First-principles data

At the r²SCAN level, BaNbO2N (No. 99) shows an enthalpy of formation of -2.5 eV/atom.
According to phonons alone in r²SCAN, at 300 K, ScRh3B (scandium rhodium boride) (No. 221) has an electron λ_mfp (300 K, r2SCAN) of 5.1 nm.
At the r²SCAN+rVV10 level, Li5Pt2 intermetallic (No. 127) shows a free-carrier plasma frequency along the direction where it is highest of 8.15 eV and a plasma frequency anisotropy (ωp,max − ωp,min) of 4.85 eV.
At the PBEsol, from the optical spectrum level, Sr2PdGa3 (P-6m2) (wavelength: 633, thickness: 10) shows an intraband plasma frequency of 4.66 eV.
According to r²SCAN+rVV10, Ca2Ir2Ge (calcium iridium germanide) (No. 71) has an enthalpy of formation of -0.6 eV/atom.
At the the Bethe-Salpeter equation (on r²SCAN's bands, from G0W0's gap) level, fergusonite YNbO4 (C2/c) (gap: G0W0) shows a computed E_opt (lowest bright exciton, QP gap from G0W0) of 5.23 eV.
According to r²SCAN+rVV10, Bi3IBr (No. 12) has a volume per atom of 37 Å3/atom.
According to r²SCAN+rVV10, averaged at 300 K, Cs2O (cesium oxide) (No. 164) has a direction-averaged hole mass of 1.76 m_e.
According to r²SCAN, of the electrons alone, at long wavelengths, KBi(CO3)2 (C2/c) has an index of refraction (n) of 1.759 and a birefringence Δn of 0.263.
According to r²SCAN+rVV10, CsBa2I4Cl (No. 140) has a static dielectric constant of 13.
At the r²SCAN+rVV10 level, NaLi3Ta4O12 (sodium lithium tantalum oxide) (No. 204) shows a volume per atom of 11 Å3/atom.
According to r²SCAN with independent particles and HSE06's gap, at long wavelengths, Li2CuNbS4 (lithium copper niobium sulfide) (No. 111) has an independent-particle birefringence Δn in the long-wavelength limit of 0.199 and an independent-particle refractive index in the long-wavelength limit of 2.11.
According to r²SCAN+rVV10, Na6YBi3 (Immm) has a ρ_calc of 5.02 g/cm^3, an E_compound − E_competing phases of 95 meV/atom and a cohesion energy of 2.41 eV/atom.
According to r²SCAN+D4, PtHf2Se4S2 (No. 156) has a magnetic moment of 0.0 μB/atom.
At the HSE level, cotunnite-type SrCl2 shows a computed band-gap energy of 6.7 eV. As measured, SrCl2 (Fm-3m) has a band gap of 7.5 eV (Cl K and L2).
At the GGA-PBEsol level, Nd3ZrSb5 (neodymium zirconium antimonide) (No. 193) (compare: mixture) (remark: 4f levels left out) shows a volume V from the PBE functional revised for solids (PBEsol) of 26.46 Å3/atom and an energy of formation ΔEf (GGA-PBEsol) of -1.017 eV/atom.